First-principles data

Compound; Symmetry; Functional; Mean atomic volume [Å³/atom]; observed
CoGePtSi; P2₁; PET-OMat-S (machine-learned potential); 13.8; -
Li₄O₈SeTe; Amm2; SevenNet-0 (machine-learned potential); 12.0; -
GeHfN₈Si₃Sn; Pm; MACE-MPA-0 (machine-learned potential); 12.7; -
CrTiHfN3; Imm2; PBEsol; 9.9; -
rock salt cadmium oxide; -; PBEsol; 13.0; volume 12.94 Å³/atom (diffraction)
silica (SiO₂); Pna2₁; Tersoff (force field); 15.8; SiO2 (P3221): volume 12.55 Å³/atom (diffraction)
Hf4ZrC4N; Imm2; PET-MAD-S 1.6 (machine-learned potential); 12.5; -
AuBiTe₄; P2/m; PET-MAD-S 1.6 (machine-learned potential); 32.8; -
hcp copper; -; PET-OMat-S (machine-learned potential); 11.8; Cu (Fm-3m): volume 11.81 Å³/atom (diffraction)
zirconium nitride (ZrN); P6₃/mmc; PBE; 12.1; ZrN (Fm-3m): volume 11.99 Å³/atom (diffraction)
Si7Ge; P-43m; GFN1-xTB (tight binding); 22.3; -
O₄RuW; Cmmm; PW91; 11.1; -
Ga₂N₅SbScY; Imm2; PET-OMAD-S (machine-learned potential); 14.3; -
Br₃FNa₄; Pm3̄m; r2SCAN; 23.7; -
ordered Si₀.₇₅Ge₀.₂₅; C2; GFN1-xTB (tight binding); 20.8; -
Ge₂Si₆Ti₂VZr; C222; PET-OMat-S (machine-learned potential); 15.0; -